PBE gives Sn2Ni8ZrBa (Cmmm) (-1.5% uniaxial strain along [100]) a density of states within about 0.4 eV of the Fermi level of 0.950 states/eV per atom, an energy relative to the unstrained cell of 1.475 meV/atom and a uniaxial stress, positive in tension of -1.800 GPa.
PBEsol gives geikielite (TiMgO3) (R-3) a calculated band gap of 3.59 eV. Experimentally, it has a band gap of 3.7 eV (geikielite).
LDA predicts that NiPdSi2 (Pmn2_1) (+2% uniaxial strain along [001]) has a volume of 13.1 Å³/atom.
PBE predicts that AlGa3N3Sb (P3m1) has a calculated band gap of 0.00 eV.
PET-MAD-S 1.6 (machine-learned potential) gives Hg3Pb3S2Se4 (P4mm) (remark: without LO-TO splitting) a highest zone-center phonon of 239 cm-1.
WC gives a 2D form of As2Te3 (+1.2% biaxial strain in its plane) an electron effective mass of 0.10 m_e.
LAK predicts that SnMn3C (Pm-3m) (-1% biaxial strain in the (001) plane) has a magnetic moment of 1.73 μB/atom. When unstrained SnMn3C (perovskite, Pm-3m) is measured, the saturation moment per atom is 0.42 μB (ferromagnetic, per Mn atom).
PBEsol predicts that In4B4As3Sb5 (Pmm2) (-1.5% uniaxial strain along [100]) has a density of states within about 0.4 eV of the Fermi level of 0.222 states/eV per atom, an energy relative to the unstrained cell of 0.460 meV/atom and a uniaxial stress, positive in tension of -0.152 GPa.
WC gives alpha-AlF3 (R-3c) an electron effective mass of 0.56 m_e.
MS2 predicts that Ti2AgYO6 (I-42m) has a calculated smallest direct gap of 1.702 eV.
PBE gives Cs2SiF6 (Fm-3m) a volume of 20.7 Å³/atom. In the lab, Cs2SiF6 (Fm-3m) shows a volume of 19.52 Å³/atom (diffraction).
PBEsol predicts that SnGeSe2 (Pm) has a lowest optical phonon at the zone centre (negative if imaginary) of 51.53 cm⁻¹.
PBE predicts that Cd2Zn2SeTe3 (R3m) has an elastic Debye temperature of 190.1 K.
PBE predicts that Al3Ni9C (P4/mmm) (at 9 GPa) has a density of states within about 0.4 eV of the Fermi level of 0.607 states/eV per atom.
rev-vdW-DF2 gives NbTaP2 (Imm2) (+2% biaxial strain in the (001) plane) a volume of 16.3 Å³/atom.
r2SCAN gives Hg2PbSSe2 (P-3m1) a calculated band gap of 0.00 eV.